| Compound | Symmetry | Case | Theory | Remark | Volume [Å³ per atom] | experiment |
|---|---|---|---|---|---|---|
| Li2MgPbSe4 | I-4 | - | r2SCAN+rVV10 | - | 26.1 | - |
| Rb3CrO3F3 | R3, rhombohedral | - | PBEsol | - | 17.7 | - |
| Ba2Ga2Al2Se7S | Cm, monoclinic | - | PBEsol | - | 27.6 | - |
| V6WMo | Amm2, orthorhombic | - | r²SCAN | - | 13.8 | - |
| NbNi2Si2 | I4/mmm, tetragonal | - | AM05 | - | 12.6 | - |
| MgZr3N | Pmmm | -1.2% biaxial strain in the (100) plane | HISS | - | 18.6 | - |
| BSi2P | I-42d, tetragonal | at p = 6 GPa | r²SCAN | - | 14.6 | - |
| Ga4AlP2As3 | R3m, rhombohedral | +1.5% biaxial strain parallel to (0001) | PBEsol | - | 22.2 | - |
| HgIn2Te4 | P-42m, tetragonal | - | r²SCAN | - | 36.3 | HgIn2Te4 (I-4): volume 33.81 Å³/atom (diffraction) |
| Sr2Pb4Te5S | C2/m | - | LDA | - | 32.2 | - |
| CsRbH4P2 | Pm, monoclinic | - | PBEsol | - | 23.5 | - |
| h-magnesium oxide | P63/mmc, hexagonal | +0.75% biaxial strain parallel to (11-20) | r²SCAN | - | 11.0 | unstrained MgO (Fm-3m): volume 9.33 Å³/atom (diffraction) |
| Ta4NbN5 | P-6m2, hexagonal | - | SevenNet-l3i5 (machine-learned potential) | - | 11.0 | - |
| Cd3Zn2Se2Te3 | R3m, rhombohedral | - | PET-OMat-S (machine-learned potential) | - | 31.0 | - |
| BaCrNiAs2 | I-4m2, tetragonal | at p = 12 GPa | optPBE-vdW | - | 18.5 | - |
| KLi2F3 | I4/mmm, tetragonal | - | MS1 | - | 11.6 | - |
| BaIn2H2 | P-3m1, trigonal | - | HSEsol | - | 20.3 | - |
| Sn2Ge3S2Se3 | R3m, rhombohedral | at p = 2 GPa | r²SCAN | - | 23.0 | - |
| LuCoIrGe2 | I-4m2, tetragonal | -1.5% biaxial strain parallel to (001) | r²SCAN | - | 15.9 | - |
| La2SSe2 | Immm, orthorhombic | - | PET-OMAD-S (machine-learned potential) | - | 33.1 | - |
| MgY3N | Pm-3m, cubic | +1.5% biaxial strain parallel to (001) | PBEsol | - | 22.9 | - |
| ZnBiO2I | I4mm, tetragonal | - | MACE-MPA-0 (machine-learned potential) | - | 21.7 | - |
| CdMg4STe4 | Imm2, orthorhombic | - | r2SCAN+rVV10 | - | 31.3 | - |
| SiBiSe3 | P-31m, trigonal | - | PET-OMat-S+D3(BJ) (machine-learned potential) | - | 26.8 | - |
| coesite (silica) | - | -0.5% biaxial strain parallel to (010) | non-SCC DFTB (tight binding) | - | 10.9 | unstrained SiO2 (C2/c): volume 11.38 Å³/atom (diffraction) |
| HfSn3S5Se3 | R3m | - | r²SCAN | - | 25.0 | - |
| Li2Tl2STe3 | C2, monoclinic | -1% biaxial strain parallel to (001) | HSE06 | - | 30.8 | - |
| ScGeO | P4/nmm, tetragonal | - | SevenNet-0 (machine-learned potential) | doubtful: it relaxed to a cell whose proportions differ from the given one's by over 8% | 13.1 | - |
| Cs2WO2S2 | C2/c, monoclinic | -1.5% biaxial strain parallel to (001) | r2SCAN+rVV10+SOC | - | 27.0 | - |
| Cd2HgTe3 | Imm2 | - | PET-OMAD-S (machine-learned potential) | - | 34.4 | - |
| AgI (silver iodide) | Fm-3m, cubic | - | PBEsol | - | 26.8 | AgI (P6mm): volume 34.45 Å³/atom (diffraction) |
| Hf3ZrCl8 | R3m, rhombohedral | - | HSE06+D3 | - | 21.1 | - |